{"formula": "monoclinic intermetallic FeIr2Rh2", "sg": "#8", "xc": "r²SCAN", "remark": "not the ground state", "net magnetization [μB per atom]": 0.77}
{"formula": "tetragonal cobalt palladium nickel nitride (CoPdNi2N)", "sg": "#123", "xc": "OFR2", "net magnetization [μB per atom]": 0.59}
{"formula": "tetragonal copper manganese arsenide (CuMnAs)", "sg": "#129", "case": "ε_biax = -3% in the (001) plane", "xc": "PBEsol+SOC", "remark": "not the ground state", "net magnetization [μB per atom]": 0.80}
{"formula": "tetragonal intermetallic Ti4WCu3", "sg": "#123", "xc": "LDA", "net magnetization [μB per atom]": 0.16}
{"formula": "monoclinic intermetallic Rh2Co3Ni", "sg": "#12", "xc": "HSE06", "net magnetization [μB per atom]": 1.54}
{"formula": "rhombohedral intermetallic Ba2CoSn", "sg": "#160", "xc": "PBEsol", "net magnetization [μB per atom]": 0.22}
{"formula": "tetragonal intermetallic MnAu2", "sg": "#139", "case": "at the lattice parameters of TiAu2", "xc": "vdW-DF-cx", "net magnetization [μB per atom]": 1.34, "measured": "unstrained MnAu2 (tetragonal, I4/mmm): saturation moment per atom = 1.16 μB (in a saturating field, field-induced ferromagnetic state, extrapolated to infinite field and 0 K, magnetization)"}
{"formula": "monoclinic intermetallic Fe2Co", "sg": "#12", "xc": "r²SCAN", "net magnetization [μB per atom]": 2.48}
{"formula": "rhombohedral intermetallic NiPt", "sg": "#166", "case": "ε_biax = +2.25% in the (10-10) plane", "xc": "HLE17", "net magnetization [μB per atom]": 0.51, "measured": "unstrained Ni0.5Pt0.5 (alloy, Fm-3m): saturation moment per atom = 0.22 μB (average moment per atom)"}
{"formula": "monoclinic ordered Ta0.5Nb0.5Co5", "sg": "#12", "xc": "PBEsol+SOC", "net magnetization [μB per atom]": 0.84}
{"formula": "orthorhombic cadmium gadolinium nickel germanide (CdGdNiGe2)", "sg": "#22", "xc": "HSE06", "net magnetization [μB per atom]": 1.41}
{"formula": "K2CuF2Br2", "sg": "C2/m", "xc": "r²SCAN", "net magnetization [μB per atom]": 0.14}